Computed values

Hf3TiO8 (C2/m), -2.4% biaxial strain in the (001) plane | GGA-PBEsol | strain energy: 13.23 meV atom⁻¹ | mean in-plane stress (negative in compression): -7.399 GPa
Ge1 Li1 Pd1 Y1 (F-43m) | LDA (remark: without LO-TO splitting) | highest Γ-point phonon frequency: 350 1/cm
Br2 Cl2 Pb1 Sr1 (P-4m2) | GGA-PBEsol (remark: doubtful) | average ε∞: 4.193 | directionally averaged long-wavelength refractive index: 2.048 | double refraction (ne − no): -0.052
Al1 Lu1 S6 Y2 (R3) | DD-RSH-CAM | computed Eg^dir: 3.837 eV
Au1 F6 Rb1 (R-3) | GGA-PBEsol | computed Eg^dir: 2.383 eV
C1 Cr1 N2 Nb2 (Immm), under biaxial strain of +3% in the (010) plane, other dimensions fixed | HSE | computed bandgap: 0.00 eV
Ge1 Pb3 Sn2 (P3m1) | LAK | DOS near EF (about ±0.2 eV): 0.167 states/eV per atom
HfCrC (P3m1) | GGA-PBEsol | single-crystal elastic constant C33: 340.0 GPa | single-crystal elastic constant C44: 10.03 GPa | maximum site-projected spin moment: 0.610 Bohr magnetons
F2 H1 K1 (R-3m) | GGA-PBEsol | average volume per atom: 17.0 Å^3/atom [measured: F2 H1 K1 (I4/mcm): volume 13.68 Å³/atom (diffraction)]
Ge1 Ru4 Zn2 Zr1 (P4/mmm) | HSEsol | average volume per atom: 13.9 Å^3/atom
Hg3 S8 Zn5 (P3m1) | GGA-PBEsol | single-crystal elastic constant C13: 48.31 GPa | single-crystal elastic constant C33: 131.3 GPa | single-crystal elastic constant C44: 22.16 GPa | Hill-averaged Poisson ratio: 0.339 | longitudinal wave velocity of the polycrystalline aggregate: 4.219 km s⁻¹ | transverse acoustic velocity vT in polycrystalline form: 2.083 km s⁻¹
Ba1 P2 Ti2 (I4/mmm) | HSE | DOS near EF (about ±0.2 eV): 0.577 states/eV per atom
Hg1 Mg3 Se3 Te1 (P3m1), under biaxial strain of +2.4% in the (11-20) plane | PBEsol+D3 | strain energy: 6.075 meV atom⁻¹ | mean in-plane stress (negative in compression): 1.416 GPa
Ag1 Au1 H6 K2 (I4/mmm) | GGA-PBEsol (remark: doubtful) | electron effective mass m*: 0.22 m_e
Cl3 F1 Pd1 (Cm) | GGA-PBEsol | average volume per atom: 19.5 Å^3/atom
Cu2 I6 Te1 (R-3) | B3PW91 | computed Eg^dir: 2.260 eV
Mg2HgZn3Se6 (P3m1) | GW (G0W0 from r2SCAN) | computed bandgap: 1.49 eV
Be2 Cd1 S4 Zn1 (Pm), at the lattice parameters of Be₂ZnCdSe₄ | HSE | computed Eg^dir: 3.079 eV
As2 Ga2 In1 N1 (Imm2) | GGA-PBEsol | highest zone-center phonon frequency of the computed cell: 585.9 1/cm
In2 Mg6 N1 (Fm-3m) | MS0 | formation enthalpy: -0.30 eV atom⁻¹
V₂AlC MAX phase | r²SCAN | resistivity ρ at 300 K: 19.0 micro-ohm cm [measured: resistivity 25 μΩ cm (211 MAX phase, 300 K)]
ε-FeSi-type NiSi | PET-OMat-S (machine-learned potential) | average volume per atom: 11.4 Å^3/atom [measured: NiSi (Pnma): volume 12.10 Å³/atom (diffraction)]
Al1 N1 (Fm-3m), uniaxial strain ε = +0.8% along [111] | PET-OMAD-S (machine-learned potential) | strain energy: 1.032 meV atom⁻¹ | longitudinal stress in uniaxial tension (+) or compression (−): 5.022 GPa
Al1 Ca1 Ni2 (R-3m), at the lattice parameters of CaNi₂Ga | GGA-PBEsol | e-ph resistivity at 300 K (I ∥ ab): 7.723 micro-ohm cm | phonon-limited electrical resistivity ρc at 300 K: 36.26 micro-ohm cm | e-ph coupling constant: 0.278 | average distance an electron travels between collisions at 300 K: 9.704 nm